Calculated properties

We ran GGA-PBEsol on DyCeFe2Si2 [P4mm] (+1% biaxial strain in the (001) plane) and found that its density of electronic states g(E) within roughly 0.2 eV on either side of the Fermi level is 1.758 states/eV per atom, its spin polarisation in the vicinity of the Fermi level is -58.82 %, its highest spin magnetic moment among all atomic sites is 4.690 Bohr magnetons, its energy relative to the unstrained structure is 2.368 meV per atom and its average in-plane stress (tensile positive) is 2.377 GPa.

When Zn$_{3}$PSb [Pmm2] (ε$_{biax}$ = +2.4% in the (001) plane) is calculated with SCAN, the density of electronic states g(E) within roughly 0.2 eV on either side of the Fermi level is 0.161 states/eV per atom.

When TiNbSr$_{2}$O$_{6}$ [P4/mmm] ([110], [001] shear strain component = +2.25%) is calculated with LDA, the density of electronic states g(E) within roughly 0.2 eV on either side of the Fermi level is 0.182 states/eV per atom, the energy relative to the unstrained structure is 1.687 meV per atom and the tangential stress is 1.988 GPa.

We ran GGA-PBE on VNb$_{5}$N$_{3}$ [Cm] (ε$_{biax}$ = -1.5% in the (001) plane) and found that its density of electronic states g(E) within roughly 0.2 eV on either side of the Fermi level is 0.440 states/eV per atom, its energy relative to the unstrained structure is 8.474 meV per atom and its average in-plane stress (tensile positive) is -6.980 GPa.

When SnZnCu$_{2}$O$_{4}$ [P$\bar{3}$m1] is calculated with GGA-PBE, the density of electronic states g(E) within roughly 0.2 eV on either side of the Fermi level is 0.621 states/eV per atom and the highest spin magnetic moment among all atomic sites is 0.000 Bohr magnetons.

We ran optB88-vdW on ordered Ge$_{0.5}$SiSn$_{0.5}$C [Imm2] and found that its density of electronic states g(E) within roughly 0.2 eV on either side of the Fermi level is 0.253 states/eV per atom.

When Mo$_{2}$Nb$_{2}$Ta$_{2}$C$_{3}$ [C2/m] (ε$_{biax}$ = -1.5% in the (001) plane) is calculated with GGA-PBEsol, the density of electronic states g(E) within roughly 0.2 eV on either side of the Fermi level is 0.363 states/eV per atom, the energy relative to the unstrained structure is 11.26 meV per atom and the average in-plane stress (tensile positive) is -8.957 GPa.

When Al$_{5}$Ag [P2/m] is calculated with GGA-PBE (remark: doubtful: the k-mesh, or the interpolation on it, may be too coarse), the density of electronic states g(E) within roughly 0.2 eV on either side of the Fermi level is 0.381 states/eV per atom.

When AuAlSe2 [P-3m1] is calculated with LDA, the density of electronic states g(E) within roughly 0.2 eV on either side of the Fermi level is 0.329 states/eV per atom and the average band velocity magnitude at E$_{F}$ is 3.991 10⁵ m/s.

We ran GGA-PBE on L11 PtCu [R-3m] and found that its density of electronic states g(E) within roughly 0.2 eV on either side of the Fermi level is 0.417 states/eV per atom and its average band velocity magnitude at E$_{F}$ is 7.552 10⁵ m/s.

We ran GGA-PBEsol on HfZrVN3 [P3m1] (-1.6% biaxial strain in the (0001) plane) (remark: doubtful) and found that its density of electronic states g(E) within roughly 0.2 eV on either side of the Fermi level is 0.469 states/eV per atom, its energy relative to the unstrained structure is 7.816 meV per atom and its average in-plane stress (tensile positive) is -7.587 GPa.

When Ga$_{3}$Sb$_{2}$As [P3m1] is calculated with GGA-PBEsol (remark: doubtful), the density of electronic states g(E) within roughly 0.2 eV on either side of the Fermi level is 0.034 states/eV per atom.

We ran TPSS on IrTiO$_{4}$ [Cmmm] (uniaxially strained by +2% along [001], zero transverse strain) and found that its density of electronic states g(E) within roughly 0.2 eV on either side of the Fermi level is 0.381 states/eV per atom.

We ran rSCAN on MgCu2 [P6/mmm] (on the lattice of LaCu2) and found that its density of electronic states g(E) within roughly 0.2 eV on either side of the Fermi level is 0.347 states/eV per atom and its average band velocity magnitude at E$_{F}$ is 10.06 10⁵ m/s.

When Bi$_{2}$Cd [P6/mmm] (lattice parameters set to TlBi$_{2}$ values) is calculated with LDA, the density of electronic states g(E) within roughly 0.2 eV on either side of the Fermi level is 0.564 states/eV per atom and the average band velocity magnitude at E$_{F}$ is 9.147 10⁵ m/s.

When body-centered cubic Mo is calculated with GGA-PBEsol, the density of electronic states g(E) within roughly 0.2 eV on either side of the Fermi level is 0.615 states/eV per atom, the average band velocity magnitude at E$_{F}$ is 8.062 10⁵ m/s and the melting temperature is 2746 K. Experiment gives it a melting point of 2625 °C (polycrystal, wire).

We ran GGA-PBEsol on PbTaSe$_{2}$ [P$\bar{6}$m2] ([0001], [1$\bar{1}$00] shear strain component = +6.75%) and found that its density of electronic states g(E) within roughly 0.2 eV on either side of the Fermi level is 0.449 states/eV per atom and its average band velocity magnitude at E$_{F}$ is 4.830 10⁵ m/s.

We ran PBE+D3(BJ)-ATM+SOC on body-centered cubic Ag (remark: doubtful) and found that its density of electronic states g(E) within roughly 0.2 eV on either side of the Fermi level is 0.287 states/eV per atom.

We ran GGA-PBE on AlBa$_{2}$AsSe$_{6}$ [P4/mmm] and found that its density of electronic states g(E) within roughly 0.2 eV on either side of the Fermi level is 0.676 states/eV per atom.

We ran r2SCAN+rVV10 on WZrHfN$_{3}$ [P3m1] and found that its density of electronic states g(E) within roughly 0.2 eV on either side of the Fermi level is 0.434 states/eV per atom.

When PdNi3SiGe3 [Pm] is calculated with r²SCAN, the density of electronic states g(E) within roughly 0.2 eV on either side of the Fermi level is 0.292 states/eV per atom.

We ran GGA-PBE on ZrTi$_{2}$SrO$_{6}$ [R32] and found that its density of electronic states g(E) within roughly 0.2 eV on either side of the Fermi level is 0.422 states/eV per atom, its spin polarisation in the vicinity of the Fermi level is 62.12 % and its highest spin magnetic moment among all atomic sites is 0.519 Bohr magnetons.

We ran r2SCAN+rVV10 on NbScS$_{2}$Se$_{2}$ [P3m1] and found that its density of electronic states g(E) within roughly 0.2 eV on either side of the Fermi level is 0.895 states/eV per atom.

We ran r²SCAN on Te [Pm$\bar{3}$m] and found that its density of electronic states g(E) within roughly 0.2 eV on either side of the Fermi level is 0.546 states/eV per atom and its average band velocity magnitude at E$_{F}$ is 16.10 10⁵ m/s.

When NbReS2Se2 [P-6m2] is calculated with r2SCAN+D3(BJ), the density of electronic states g(E) within roughly 0.2 eV on either side of the Fermi level is 0.675 states/eV per atom.

When SiSn [Fm-3m] is calculated with GGA-PBEsol, the density of electronic states g(E) within roughly 0.2 eV on either side of the Fermi level is 0.524 states/eV per atom and the average band velocity magnitude at E$_{F}$ is 13.04 10⁵ m/s.

When InBP$_{2}$ [P$\bar{6}$m2] is calculated with r2SCAN+SOC (remark: doubtful), the density of electronic states g(E) within roughly 0.2 eV on either side of the Fermi level is 0.184 states/eV per atom.

We ran GGA-PBEsol on tetragonal NdMn2Si2 [I4/mmm] (+2% uniaxial strain along [001], other dimensions held) and found that its density of electronic states g(E) within roughly 0.2 eV on either side of the Fermi level is 1.524 states/eV per atom, its spin polarisation in the vicinity of the Fermi level is 53.20 %, its highest spin magnetic moment among all atomic sites is 2.873 Bohr magnetons, its energy relative to the unstrained structure is 3.028 meV per atom and its uniaxial stress (+ tensile, − compressive) is 3.341 GPa. Measurements on unstrained NdMn2Si2 (I4/mmm) find an ordered moment of 2.83 μB (for Nd, 1.6 K, neutron diffraction).

When AlFeLa$_{2}$O$_{6}$ [P4/mmm] (at 5 GPa) is calculated with GGA-PBE, the density of electronic states g(E) within roughly 0.2 eV on either side of the Fermi level is 0.264 states/eV per atom and the spin polarisation in the vicinity of the Fermi level is -57.62 %.

When NiCo$_{3}$Mn [R3m] (at 2 GPa) is calculated with AM05, the density of electronic states g(E) within roughly 0.2 eV on either side of the Fermi level is 1.375 states/eV per atom, the spin polarisation in the vicinity of the Fermi level is -19.43 % and the highest spin magnetic moment among all atomic sites is 1.516 Bohr magnetons.

We ran GGA-PBE on Pt3PdGe2Si2 [Pm] (-0.75% biaxial strain in the (010) plane) and found that its density of electronic states g(E) within roughly 0.2 eV on either side of the Fermi level is 0.262 states/eV per atom.

We ran revPBE on Mo$_{2}$WHfN$_{4}$ [P2/m] (at 2 GPa) and found that its density of electronic states g(E) within roughly 0.2 eV on either side of the Fermi level is 0.455 states/eV per atom.